TiSCl [C2/m]; r2SCAN+rVV10; lowest Γ-point phonon frequency excluding acoustic modes (imaginary reported as negative): 132.6 cm-1
AgGaCl3Br [P1]; PBEsol; lattice constant a: 5.809 Å; unit-cell edge length b: 5.840 Å; c-axis lattice parameter: 6.513 Å; density ρ: 3.441 g/cc
HfMnGa [I4mm]; PBEsol; C44: 79.72 GPa; Poisson's ratio (Hill): 0.308; polycrystalline longitudinal elastic wave velocity vl: 4.785 km/s; vt (polycrystal): 2.520 km/s; Debye temperature from elastic wave velocities: 339.8 K
V5S4 [I4/m], +2.4% biaxial strain in the (100) plane; MACE-MPA-0 (machine-learned potential); volume per atom: 14.4 Å3/atom; vs experiment: unstrained V5S4 (I4/m): volume = 14.47 Å³/atom (diffraction)
YPt2Ge2 [P4/nmm]; WC; density of states N(E) averaged over approximately EF ± 0.2 eV: 0.549 states/eV per atom
NaScO2 [R-3m], same cell size and shape as NaYbO2; r2SCAN+rVV10; calculated band gap: 4.45 eV
Li3TaNb2Co3Al3 [Cc]; SevenNet-0 (machine-learned potential); arithmetic mean of the Voigt and Reuss shear moduli: 27.28 GPa; isotropic Young's modulus in the Voigt–Reuss–Hill (VRH) scheme: 76.80 GPa; maximum zone-centre phonon frequency ω_max of the modelled cell: 566.8 cm-1; configurational energy relative to the ordered Imm2 structure containing 100% unlike pairs: 40.30 meV atom⁻¹; Poisson's ratio (Hill): 0.407; polycrystalline longitudinal elastic wave velocity vl: 5.166 km/s
LiZnIn2 [R-3m]; r2SCAN+D4 (remark: doubtful); mean Fermi velocity ⟨vF⟩: 9.338 10⁵ m/s
BaLuLiS2Te [Cmcm]; PET-MAD-S 1.6+D3(BJ) (machine-learned potential); formation energy from the elements: -2.04 eV/atom
AgGaSe2 [P-4m2]; r2SCAN0; volume per atom: 24.5 Å3/atom; vs experiment: AgGaSe2 (I-42d): volume = 24.26 Å³/atom (diffraction)
CuBiW2O8 [P1]; LDA; volume per atom: 12.6 Å3/atom; vs experiment: volume = 13.12 Å³/atom (diffraction)
TaNbNi2Si2 [Pmn21], under 12 GPa pressure; r2SCAN; density of states N(E) averaged over approximately EF ± 0.4 eV: 0.536 states/eV per atom
Bi4Ge3O12 [I4/mmm], +3% uniaxial strain along [110]; r2SCAN+D3(BJ); strong-absorption onset (α = 10 μm⁻¹): 4.147 eV; R at 589 nm: 18.66 %; real refractive index (589 nm): 2.521; imaginary refractive index (589 nm): 0.000; real refractive index (193 nm): 2.507; imaginary refractive index (193 nm): 1.641; vs experiment: unstrained Bi4Ge3O12 (I-43d): refractive index = 2.109 (at 589 nm, sodium D line)
BaNa2GeSSe3 [Cm], (001) in-plane biaxial strain of +2%, no out-of-plane cell relaxation; DD-RSH-CAM; calculated band gap: 3.50 eV
Zn2InSb2 [I4/mmm], -1.2% biaxial strain in the (110) plane; PET-MAD-S 1.6 (machine-learned potential); E(ε) − E(0): 0.621 meV atom⁻¹; mean in-plane stress σ∥ (positive = tensile): -0.304 GPa
SnGe12Si [R3m]; PET-OMAD-S (machine-learned potential); lowest Γ-point phonon frequency excluding acoustic modes (imaginary reported as negative): 30.21 cm-1
TiTa2Nb6 [P-31m]; r2SCAN; density ρ: 9.984 g/cc; mean nearest-neighbour distance: 2.818 Å; lattice constant a: 8.074 Å; c-axis lattice parameter: 2.849 Å; ⟨dNN⟩ (Nb site, 14-fold coordination): 3.047 Å
Na2GaI3 [C2/m], C2/m atomic arrangement; PBEsol; volume per atom: 33.2 Å3/atom
TlInSe [C2/m], +1.5% biaxial strain in the (001) plane, other dimensions held; r2SCAN; density of states N(E) averaged over approximately EF ± 0.2 eV: 0.134 states/eV per atom
CuZnAlSe3 [Cm]; SG4; arithmetic mean of the Voigt and Reuss shear moduli: 27.28 GPa; isotropic Young's modulus in the Voigt–Reuss–Hill (VRH) scheme: 72.38 GPa; Poisson's ratio (Hill): 0.327; polycrystalline longitudinal elastic wave velocity vl: 4.593 km/s; vt (polycrystal): 2.331 km/s
Co6Pt2FeNi [Amm2]; PET-OMat-S (machine-learned potential); formation energy from the elements: 0.01 eV/atom
Co2Pt2Ni3Al7 [P4/mmm]; MACE-MPA-0 (machine-learned potential); volume per atom: 12.6 Å3/atom
Cu2CdGeS2Te2 [Fmm2]; HSE06; formation energy from the elements: -0.36 eV/atom
Ti3Cr2C2N3 [I4mm], under 4 GPa pressure; r2SCAN (remark: doubtful); volume per atom: 9.4 Å3/atom